Calculated properties

Task: estimate the TPSS result for PdNiGe (space group P4/nmm).
Answer: theoretical band gap Eg 0.00 eV

Q: What does SevenNet-l3i5 (machine-learned potential) give for Sn2TiTaO6 (space group Pmm2)?
A: The volume per atom is 13.3 Å³/atom.

Q: What does PBE+D3(BJ) give for ZnSnO2 (space group P4mm)?
A: The E_form is -1.13 eV atom⁻¹.

Task: estimate the DFT (PBE) result for LiFe2CuO6 (space group R32) (remark: not the ground state).
Answer: largest atomic spin magnetic moment 2.021 μB

Q: What does GFN1-xTB (tight binding) give for ordered Ge0.25Si0.75 (space group R3m) ((0001) in-plane biaxial strain of -1.5%)?
A: The lowest zone-center optical phonon frequency (negative if imaginary) is 78.27 cm^-1.

Q: What does DFT (PBEsol) give for NaGaS2 (space group I4/mcm)?
A: The volume per atom is 19.7 Å³/atom.

Q: What does LAK give for hexagonal diamond Si (space group P6_3/mmc) ((10-10) in-plane biaxial strain of -0.5%)?
A: The volume per atom is 20.2 Å³/atom.
In the lab, unstrained Si (Fd-3m) shows a volume of 20.02 Å³/atom (diffraction).

Task: estimate the r2SCAN+D3(BJ) result for InSbNP (space group P3m1).
Answer: theoretical direct gap Eg,dir 0.618 eV

Task: estimate the TPSS result for Sn2SSe (space group Cm) (remark: doubtful: it includes the strain energy of another functional's geometry).
Answer: energy relative to the ordered Pmn21 structure 0.794 meV per atom

Task: estimate the DFT-LDA result for WSeTe (space group P6_3mc).
Answer: volume per atom 21.8 Å³/atom

Task: estimate the DFT (PBEsol) result for Hf2ZrSiO8 (space group I-4m2).
Answer: length of lattice vector a 6.723 Å, unit cell dimension c 6.382 Å, ρ 6.957 g cm⁻³, mean nearest-neighbor separation 1.842 Å and shortest O–neighbor distance in the first coordination shell 1.656 Å

Q: What does PET-OMAD-S (machine-learned potential) give for a sheet of TaNbSe2S2I4 (+0.75% uniaxial strain in its plane, at right angles to a shortest lattice vector)?
A: The total energy per atom referenced to zero strain is 0.216 meV per atom and the σ2D (uniaxial, tensile positive) is 0.259 N/m.

Q: What does WC give for WMoN2 (space group P3m1) (+1.5% biaxial strain in the (0001) plane)?
A: The DOS within ~0.4 eV of EF is 0.394 states/eV per atom.

Q: What does MACE-MPA-0 (machine-learned potential) give for zinc blende Si0.5Ge0.5 (space group F-43m) (under +5.4% shear between [110] and [001])?
A: The total energy per atom referenced to zero strain is 10.69 meV per atom and the tangential stress is 2.908 GPa.

Task: estimate the PBE+D3(BJ) result for LiGaCl4 (space group C2/m).
Answer: average distance from the Li site to its 6 nearest neighbors 2.508 Å

Q: What does r2SCAN+rVV10 give for In5GaP6 (space group P-4m2) (+2% uniaxial strain along [001], other dimensions held)?
A: The theoretical direct gap Eg,dir is 1.030 eV.

Q: What does rev-vdW-DF2 give for NbMo2ReS8 (space group P3m1) ((0001) plane strained biaxially by +3%, remaining dimensions unchanged)?
A: The DOS within ~0.4 eV of EF is 0.384 states/eV per atom, the spin polarisation in the vicinity of the Fermi level is 2.84 %, the total energy per atom referenced to zero strain is 22.35 meV per atom and the mean in-plane normal stress in the tension-positive convention is 6.544 GPa.

Q: What does DFT (PBEsol) give for Pb2SnHf3O9 (space group P-3m1)?
A: The volume per atom is 14.0 Å³/atom.

Task: estimate the SevenNet-l3i5 (machine-learned potential) result for Cd5ZnS5Se (space group P2).
Answer: lowest zone-center optical phonon frequency (negative if imaginary) 43.82 cm^-1

Q: What does DFT (PBE) give for MnSnBi (space group Fmmm)?
A: The maximum first-shell bond length around manganese is 2.969 Å.

Task: estimate the DFT (PBEsol) result for Ta2O5 (space group C2/m) (+1.6% uniaxial strain along [010]).
Answer: total energy per atom referenced to zero strain 1.233 meV per atom and σ_uniaxial (tensile > 0) 1.026 GPa

Q: What does PBE+U give for Cd2Mn2Ta2O9 (space group P-3c1)?
A: The E_form is -2.49 eV atom⁻¹.

Task: estimate the optB88-vdW result for InSb3Se3Te3 (space group Cm) (in the BiSb3Se3Te3 lattice).
Answer: theoretical direct gap Eg,dir 0.533 eV

Task: estimate the rSCAN result for ordered In0.8Ga0.2Sb (space group R3m) (remark: doubtful).
Answer: DOS within ~0.2 eV of EF 0.024 states/eV per atom

Q: What does DFT (r2SCAN) give for Fe6Cd4SbO12 (space group Fmm2)?
A: The largest atomic spin magnetic moment is 3.940 μB.

Task: estimate the DFT (PBE) result for MnCoP (space group P-62m) (remark: doubtful).
Answer: DOS within ~0.2 eV of EF 0.525 states/eV per atom and spin polarisation in the vicinity of the Fermi level -41.65 %

Q: What does DFT (PBE) give for Li2CrFeO4 (space group I-4m2) (remark: doubtful)?
A: The DOS within ~0.2 eV of EF is 0.575 states/eV per atom.

Task: estimate the SCAN result for PbCdS2 (space group P-6m2) (on the lattice of PbCdSe2) (remark: doubtful: a control may not isolate what it is meant to, or may not be quite as described).
Answer: DOS within ~0.2 eV of EF 0.365 states/eV per atom

Task: estimate the PBE+SOC result for ordered CsBa1.5Sr1.5 (space group R3m).
Answer: theoretical band gap Eg 0.00 eV

Q: What does r2SCAN+rVV10 give for Cr2GeO4F2 (space group Pnma) (in the V2GeO4F2 lattice) (remark: doubtful)?
A: The harmonic mean of the directional hole effective masses is 5.878 mₑ.

Q: What does DFT (PBE) give for HfTa4C5 (space group Immm)?
A: The E_form is -0.74 eV atom⁻¹.

Q: What does PET-OMat-S (machine-learned potential) give for zinc-blende CdS (space group F-43m) (-2% biaxial strain in the (001) plane)?
A: The volume per atom is 25.8 Å³/atom.
Experiment gives unstrained CdS (F-43m) a volume of 24.81 Å³/atom (diffraction).